Formula	Space group	System	Functional	Remark	Result	experiment
Sc2NiPd	#123	-	GGA-PBEsol	doubtful	N(E) within ~0.2 eV of EF 0.608 states/eV per atom	-
LaTaSbO	#129	-	r²SCAN	-	N(E) within ~0.2 eV of EF 0.614 states/eV per atom	-
TiSi2-type TiGe2	-	(001)-plane biaxial strain: -0.5%	LDA	-	N(E) within ~0.2 eV of EF 0.348 states/eV per atom; strain energy 0.681 meV atom⁻¹; average in-plane stress (σxx + σyy)/2 (tensile > 0) -1.293 GPa	-
VMoSe3Te	#156	fixed TaMoSe3Te cell	HSE06+D3(BJ)	-	N(E) within ~0.2 eV of EF 0.100 states/eV per atom; spin polarisation in the vicinity of the Fermi level 44.34 %; largest local spin magnetic moment μ_spin 1.290 μB	-
TaNbW2C2	#156	-	HSEsol	-	N(E) within ~0.2 eV of EF 0.304 states/eV per atom	-
MgYScPt2	I-4m2	+1.5% biaxial strain in the (001) plane	r²SCAN	-	N(E) within ~0.2 eV of EF 0.695 states/eV per atom; strain energy 3.690 meV atom⁻¹; average in-plane stress (σxx + σyy)/2 (tensile > 0) 1.807 GPa	-
Mn2CoSn	#216	biaxially strained by +2% in the (111) plane, cell otherwise fixed	WC	-	N(E) within ~0.2 eV of EF 1.228 states/eV per atom; average band velocity magnitude at EF 2.206 10⁵ m/s	-
TiF	#166	(0001)-plane biaxial strain: +1%	r2SCAN+D3(BJ)	doubtful: the average over energy may be far from the value at the Fermi level itself, and can even change the other way	N(E) within ~0.2 eV of EF 0.357 states/eV per atom; average band velocity magnitude at EF 1.345 10⁵ m/s	-
BaRhIrAl2	#119	fixed BaRhIrSn2 cell	r²SCAN	-	N(E) within ~0.2 eV of EF 0.302 states/eV per atom; direction-averaged Drude plasma frequency 2.182 eV; basal-plane Drude plasma energy ħω_p 2.387 eV; (ρλ)_avg over directions 52.41 10⁻¹⁶ Ω m²; basal-plane ρλ 48.53 10⁻¹⁶ Ω m²	-
BaPdBiO6	P312	-	LDA	-	N(E) within ~0.2 eV of EF 0.910 states/eV per atom	-
Mo2PdSi3	#38	-	HSE	-	N(E) within ~0.2 eV of EF 0.496 states/eV per atom	-
ScCdAg2	#99	-	TM	-	N(E) within ~0.2 eV of EF 0.666 states/eV per atom; average band velocity magnitude at EF 4.088 10⁵ m/s	-
RuGe2	#12	uniaxially strained by -0.5% along [100]	BLYP	-	N(E) within ~0.2 eV of EF 0.357 states/eV per atom; strain energy 0.330 meV atom⁻¹; uniaxial tensile stress (negative in compression) -0.969 GPa	-
Sc2IrAg	#225	-	HSEsol	-	N(E) within ~0.2 eV of EF 0.404 states/eV per atom; average band velocity magnitude at EF 6.394 10⁵ m/s	-
Pd3InSnBi	#146	-	GGA-PBEsol	-	N(E) within ~0.2 eV of EF 0.396 states/eV per atom; polycrystalline shear modulus in the Voigt-Reuss-Hill approximation 14.94 GPa; Young's modulus E in the Hill approximation 42.78 GPa; C11 107.2 GPa; C12 91.80 GPa; C13 106.6 GPa	-
Ca5Mg	#189	-	WC	doubtful: the average over energy may be far from the value at the Fermi level itself, and can even change the other way	N(E) within ~0.2 eV of EF 1.006 states/eV per atom	-
Pt2Si	#139	uniaxially strained by -1% along [001]	GGA-PBEsol	-	N(E) within ~0.2 eV of EF 0.263 states/eV per atom; average band velocity magnitude at EF 9.916 10⁵ m/s; direction-averaged Drude plasma frequency 7.153 eV; basal-plane Drude plasma energy ħω_p 6.025 eV; Drude ħω_p (c-axis component) 8.995 eV; (ρλ)_avg over directions 10.76 10⁻¹⁶ Ω m²	-
hcp Ti	-	-	GGA-PBEsol	-	N(E) within ~0.2 eV of EF 1.129 states/eV per atom; average band velocity magnitude at EF 2.692 10⁵ m/s; direction-averaged Drude plasma frequency 3.944 eV; basal-plane Drude plasma energy ħω_p 3.903 eV; Drude ħω_p (c-axis component) 4.024 eV; (ρλ)_avg over directions 11.35 10⁻¹⁶ Ω m²	plasma energy = 2.52 eV (Drude fit by eye to infrared optical constants)
Ti2IrCu5	C222	-	r²SCAN	-	N(E) within ~0.2 eV of EF 0.482 states/eV per atom	-
Ir3In	#221	-	r²SCAN	-	N(E) within ~0.2 eV of EF 0.970 states/eV per atom	-
Hf4GaAlN2	#187	-	GGA-PBEsol	-	N(E) within ~0.2 eV of EF 0.314 states/eV per atom; polycrystalline shear modulus in the Voigt-Reuss-Hill approximation 110.3 GPa; Young's modulus E in the Hill approximation 271.4 GPa; C11 310.4 GPa; C12 89.09 GPa; C13 109.3 GPa	-
PbGeSi4	#156	-	r²SCAN	-	N(E) within ~0.2 eV of EF 0.073 states/eV per atom	-
HfZrCuIn	#139	at a pressure of 15 GPa	r²SCAN	-	N(E) within ~0.2 eV of EF 0.522 states/eV per atom	-
Ta3WN4	P-6m2	-	LDA (VWN)	-	N(E) within ~0.2 eV of EF 0.301 states/eV per atom	-